{"formula": "C12H10Cl2CdN2O4", "sg": "P-1", "xc": "SevenNet-l3i5+D3(BJ) (machine-learned potential)", "volume [Å³/atom]": 10.3}
{"formula": "La4O3", "sg": "I4/mmm, No. 139", "case": "under biaxial strain of +1% in the (001) plane", "xc": "SevenNet-0 (machine-learned potential)", "volume [Å³/atom]": 20.1}
{"formula": "ZrPd5Ga", "sg": "P4/mmm, No. 123", "xc": "SG4", "volume [Å³/atom]": 15.8}
{"formula": "Sc4Sn3Ge", "sg": "Pmm2, No. 25", "case": "-3% [001] uniaxial strain", "xc": "DFT (r2SCAN)", "volume [Å³/atom]": 22.2}
{"formula": "V3CrC4", "sg": "P4/mmm", "xc": "DFT-PBEsol", "volume [Å³/atom]": 8.6}
{"formula": "ZrNbCrC", "sg": "P-6m2, No. 187", "xc": "DFT (r2SCAN)", "volume [Å³/atom]": 15.0}
{"formula": "LaY3As4", "sg": "Cmmm", "xc": "PET-OMat-S (machine-learned potential)", "volume [Å³/atom]": 26.0}
{"formula": "Ti4GeN2", "sg": "Cmcm", "case": "+3% uniaxial strain along [100]", "xc": "DFT (r2SCAN)", "volume [Å³/atom]": 12.5}
{"formula": "SrSn2Te3", "sg": "Immm, No. 71", "xc": "DFT-PBEsol", "volume [Å³/atom]": 33.1}
{"formula": "AlCo3", "sg": "Pm-3m, No. 221", "case": "under biaxial strain of +3% in the (001) plane", "xc": "SCAN", "volume [Å³/atom]": 10.8}
{"formula": "Cs2PdHgBr6", "sg": "I4/mmm, No. 139", "xc": "DFT-PBEsol", "volume [Å³/atom]": 32.8}
{"formula": "alpha-PbO2-type SiO2", "xc": "PET-OMAD-S (machine-learned potential)", "volume [Å³/atom]": 7.7, "measured": "SiO2 (P3221): volume 13.03 Å³/atom (diffraction)"}
{"formula": "Au2CdGeS4", "sg": "Amm2", "xc": "DFT-PBEsol", "volume [Å³/atom]": 22.4}
{"formula": "Ba4Bi2Se", "sg": "I4/mmm", "xc": "DFT-PBEsol", "volume [Å³/atom]": 45.4}
{"formula": "Ga4Al3P6As", "sg": "R3m", "case": "+0.5% biaxial strain in the (10-10) plane", "xc": "PET-OMAD-S (machine-learned potential)", "volume [Å³/atom]": 20.7}
{"formula": "Xe", "sg": "Im-3m, No. 229", "xc": "HSE06+D3", "volume [Å³/atom]": 73.1}
{"formula": "Cd3Be5S4Se4", "sg": "P3m1", "case": "at 4 GPa", "xc": "DFT-PBEsol", "volume [Å³/atom]": 18.2}
{"formula": "Ni5Pd", "sg": "P4/mmm, No. 123", "xc": "BLYP", "volume [Å³/atom]": 12.3}
{"formula": "Pd4Al", "sg": "I4/m, No. 87", "xc": "MS-PBEl", "volume [Å³/atom]": 14.5}
{"formula": "face-centered cubic Pt", "xc": "GFN1-xTB (tight binding)", "volume [Å³/atom]": 17.3, "measured": "volume 15.08 Å³/atom (diffraction)"}
{"formula": "C4HN5", "sg": "P21/c", "case": "at 4 GPa", "xc": "r2SCAN+D3(BJ)-ATM", "volume [Å³/atom]": 10.4, "measured": "C4HN5 (P21/c) at ambient pressure: volume 12.52 Å³/atom (110 K, diffraction)"}
{"formula": "CoSc2O", "sg": "R-3m", "xc": "BEEF-vdW", "volume [Å³/atom]": 13.9}
{"formula": "VCo4Ga3", "sg": "I4/mmm", "xc": "PET-OMat-S (machine-learned potential)", "volume [Å³/atom]": 12.0}
{"formula": "Cs2AgRhCl6", "sg": "Fm-3m, No. 225", "xc": "OFR2", "volume [Å³/atom]": 25.2}